Computed values

[PBE] cubic lithia (space group Fm-3m, No. 225), biaxial ε∥ = +1.2%, (001) plane: calculated minimum direct band gap = 5.059 eV
[PBEsol] CSi3O8 (space group Fmm2): calculated minimum direct band gap = 5.458 eV
[HSE06@PBE] monoclinic InHgAsS3 (space group Cc, No. 9): calculated minimum direct band gap = 1.555 eV
[revPBE] Ti3SiO8 (space group C2/m): calculated minimum direct band gap = 1.537 eV
[PBEsol] BiSbSe3, sheet, +2% biaxial strain in its plane: calculated minimum direct band gap = 0.945 eV
[HSE06] GeSb2STe3, sheet, +0.8% uniaxial strain along a shortest lattice vector: calculated minimum direct band gap = 0.709 eV
[r²SCAN] hexagonal LuAP (space group P63/mmc, No. 194), biaxial ε∥ = -1%, (10-10) plane: calculated minimum direct band gap = 4.609 eV
[vdW-DF-cx] cubic rubidium aluminate (space group Fd-3m, No. 227): calculated minimum direct band gap = 3.410 eV
[r²SCAN] rhombohedral Mg2CdZn2O5 (space group R3m, No. 160), -1.5% uniaxial strain parallel to [0001]: calculated minimum direct band gap = 1.073 eV
[HSE06@PBE] trigonal lithium calcium silicate (space group P3121, No. 152), uniaxially strained by +2.4% along [0001], zero transverse strain: calculated minimum direct band gap = 6.770 eV
[GW (G0W0@PBE)] orthorhombic ordered GeS0.5Se0.5 (space group Pmc21, No. 26): calculated minimum direct band gap = 1.438 eV [measured: GeS0.5Se0.5 (alloy, Pnma): smallest direct gap = 1.38 eV (polarised absorption and photoreflectance)]
[HSE06@PBE] orthorhombic sodium niobium oxide (space group Amm2, No. 38): calculated minimum direct band gap = 4.821 eV [measured: NaNbO3 (Pbcm): smallest direct gap = 4.45 eV (295 K, spectroscopic ellipsometry)]